First-principles data

Ir2NiCuAl4 in Cmmm, No. 65 (+1.2% uniaxial strain along [010]) was studied in LDA (VWN), where its calculated VBM–CBM gap equals 0.00 eV. Hf4ZrS2Se8 in P-3m1, No. 164 was studied in PET-OMAD-S+D3(BJ) (machine-learned potential), where its G_Hill equals 32.74 GPa, its VRH-averaged elastic modulus E equals 79.00 GPa, its stiffness matrix element C11 equals 116.6 GPa, its stiffness matrix element C12 equals 23.32 GPa, its stiffness matrix element C13 equals 17.61 GPa and its stiffness matrix element C33 equals 67.75 GPa. Within PET-OMat-S (machine-learned potential), ZrMo3Fe3Ge6 in Cmm2 (remark: not the ground state) is found to have a G_Hill of 84.20 GPa, a VRH-averaged elastic modulus E of 214.5 GPa, a ν_VRH of 0.274, a longitudinal wave speed c_L in a polycrystal of 5.779 km/s, a transverse wave speed c_T in a polycrystalline solid of 3.226 km/s and an elastic-constant Debye temperature T_D of 428.8 K. Within Tersoff (force field), SiGe in Amm2, No. 38 (+2.4% biaxial strain in the (100) plane, other dimensions held) is found to have a lowest ω_opt(Γ) (< 0 if imaginary) of 125.6 1/cm. SnSiO4 in C2 (+0.8% uniaxial strain along [010]) was studied in PBEsol, where its strain-induced change in total energy equals 0.067 meV per atom and its uniaxial stress (tension positive) equals 0.212 GPa. Within PBE+D3(BJ), HfReS3Se in P3m1, No. 156 is found to have a calculated VBM–CBM gap of 0.00 eV. Within PBE, Cs2LiMnC6N6 in Fm-3m, No. 225 (-3% uniaxial strain along [110], other dimensions held) is found to have a mean NN distance of 1.601 Å, a shortest N–X distance (X in the first shell) of 1.176 Å and a maximum first-shell bond length around nitrogen of 1.177 Å. Within r²SCAN, SnGe in F-43m is found to have a volume of 28.8 Å³ per atom. Within PBE, Zn2SeTe in P3m1, No. 156 is found to have a lowest ω_opt(Γ) (< 0 if imaginary) of 45.44 1/cm. Ba2TaIrO6 in P4/mmm, No. 123 (+1.5% biaxial strain in the (001) plane) was studied in CHGNet 0.3.0 (machine-learned potential), where its volume equals 14.3 Å³ per atom. Ga4PAs2Sb in P3m1 was studied in PBEsol, where its lattice constant a equals 4.030 Å, its unit-cell parameter c equals 13.31 Å, its mass per unit volume equals 5.159 g cm⁻³ and its mean NN distance equals 2.444 Å. Within PBE, CdHgZnTe3 in P3m1 is found to have a ΔH_f of -0.35 eV per atom. TiTaVN3 in Imm2, No. 44 was studied in AM05, where its ΔH_f equals -1.53 eV per atom. Within r²SCAN, C14 ZrMn2 in P63/mmc, No. 194 is found to have a magnetic moment per atom of 0.69 Bohr magnetons per atom. Within PBEsol, SrO in P4/nmm, No. 129 is found to have a ΔH_f of -2.56 eV per atom. Experimentally, SrO (NaCl type, Fm-3m) has a formation enthalpy of -592 kJ/mol (298 K). SrMgSi in P4/nmm was studied in PBEsol (remark: without LO-TO splitting), where its highest phonon wavenumber at q = 0 (without LO–TO splitting) equals 299 1/cm. w-BN in P63mc was studied in PBE, where its static dielectric constant κ equals 6.9. When BN (phase not stated) is measured, the static permittivity is 4 (ceramic, hot-pressed, approximate). A 2D slab of MoSeTe (+3.6% biaxial strain in its plane) was studied in PBE, where its hole effective mass m_h* harmonically averaged over directions equals 2.426 m0, its strain-induced change in total energy equals 30.08 meV per atom and its mean in-plane stress (σ_xx + σ_yy)/2 (negative in compression) equals 3.631 N/m. CoCu in P63/mmc was studied in r²SCAN, where its magnetic moment per atom equals 0.91 Bohr magnetons per atom. Within PBEsol, In2B2N3P in P3m1, No. 156 is found to have a mass per unit volume of 5.551 g cm⁻³, a mean NN distance of 1.761 Å, a lattice constant a of 3.220 Å, a unit-cell parameter c of 10.81 Å and an average first-shell bond length around the In site of 2.104 Å. Within PBE, PtPdGe2 in Pmc21, No. 26 is found to have a mass per unit volume of 11.07 g cm⁻³, a mean NN distance of 2.514 Å, a lattice constant a of 3.697 Å, a unit cell dimension b of 6.248 Å, a unit-cell parameter c of 5.801 Å and a mean distance d_avg of the 6 nearest atoms from the Pd site of 2.609 Å. In5P2As2Sb in Imm2 (+1.5% biaxial strain in the (001) plane) was studied in LDA, where its calculated VBM–CBM gap equals 0.00 eV. Within PBE+D3(BJ), CrF2 in P21/c, No. 14 (+2.4% biaxial strain in the (100) plane, other dimensions held) is found to have a mean NN distance of 1.996 Å, a shortest F–X distance (X in the first shell) of 1.996 Å and a maximum first-shell bond length around fluorine of 2.001 Å. Al3NAs2 in I-4m2, No. 119 was studied in PET-OMat-S (machine-learned potential), where its bulk modulus equals 91 GPa. Within AM05, Au2BiScO4 in P-3m1, No. 164 (+1.5% biaxial strain in the (0001) plane, other dimensions held) is found to have a strain-induced change in total energy of 4.613 meV per atom and an average of the two in-plane principal stresses (tension taken as positive) of 2.915 GPa. Within MACE-MPA-0 (machine-learned potential), LuScTa2O8 in C2, No. 5 is found to have a lowest ω_opt(Γ) (< 0 if imaginary) of 101.2 1/cm. cubic BaPbO3 in Pm-3m, No. 221 was studied in MACE-MPA-0 (machine-learned potential), where its volume equals 16.5 Å³ per atom. When BaPbO3 (C2/m) is measured, the volume is 15.47 Å³/atom (diffraction). A 2D slab of VSe2 was studied in MS2, where its highest spin magnetic moment among all atomic sites equals 0.998 Bohr magnetons. Within PBE+rVV10L, Cu6TaNbTe8 in P-42m, No. 111 (remark: doubtful: it includes the strain energy of another functional's geometry) is found to have a ΔH_f of -0.23 eV per atom. Ba2ZrTiO6 in P4/mmm was studied in PBE0, where its calculated VBM–CBM gap equals 4.51 eV. In experiments on Ba2ZrTiO6 (alloy, Pm-3m), the band gap is 3.3 eV (diffuse reflectance). Mg2CdPb in F-43m, No. 216 was studied in PBE, where its calculated VBM–CBM gap equals 0.00 eV. Within PBE+D3(BJ), Sr2BrI3 in P3m1, No. 156 is found to have a mass per unit volume of 4.150 g cm⁻³, a mean NN distance of 3.206 Å, a lattice constant a of 4.696 Å, a unit-cell parameter c of 13.32 Å and a mean distance d_avg of the 6 nearest atoms from the Sr site of 3.224 Å.